Crystal, Space group, System, Functional, Remark, Result, lab value
triclinic BiTaO4, -, "nickel dopant on a tantalum site (site 1 of 2), 1 out of 4", HSE06 hybrid DFT, -, calculated widest gap near the Fermi level 1.937 eV; calculated gap between filled and empty levels 0.997 eV; net spin moment of the cell 1 μB; largest spin moment on one atom 0.339 μB, "undoped BiTaO4 (P-1): band gap 2.77 eV (powder, UV-visible diffuse reflectance)"
CuGaO2, Pna21, "Al substituting for Ga, 12.5% Al", r2SCAN meta-GGA, -, calculated widest gap near the Fermi level 0.350 eV; calculated gap between filled and empty levels 0.350 eV, "undoped CuGaO2 (Pna21): band gap 1.47 eV (powder, diffuse reflectance absorption edge)"
Hf1 Pt1 S2 Se2, P3m1, "neutral sulfur antisite on the selenium site (next to 3 Hf), 24-atom supercell", rVV10, -, calculated widest gap near the Fermi level 0.334 eV; calculated gap between filled and empty levels 0.334 eV, -
MgCd4S3Se2, P1, "neutral Cd vacancy (site 3 of 4), 30-atom cell", HSE06 hybrid DFT, -, calculated widest gap near the Fermi level 1.371 eV; calculated gap between filled and empty levels 0.173 eV; net spin moment of the cell 2 μB; largest spin moment on one atom 0.498 μB, -
I1 K1 O6 Pt1, P312, -, r2SCANh, -, calculated widest gap near the Fermi level 3.527 eV; calculated gap between filled and empty levels 3.527 eV, -
Sb2 Sn1 Te4, R-3m, "lutetium dopant on an antimony site, 1 out of 8", r2SCAN+rVV10, -, calculated widest gap near the Fermi level 0.700 eV; calculated gap between filled and empty levels 0.700 eV, -
MgCd2Te3, P21, -, LAK, -, calculated widest gap near the Fermi level 1.940 eV; calculated gap between filled and empty levels 1.940 eV, -
MgMnBi2S4Br2, C2/m, "neutral Br-on-S antisite (3-fold site), 30-atom cell", GW (G0W0@r2SCAN), not the ground state, calculated widest gap near the Fermi level 1.054 eV; calculated gap between filled and empty levels 0.763 eV, -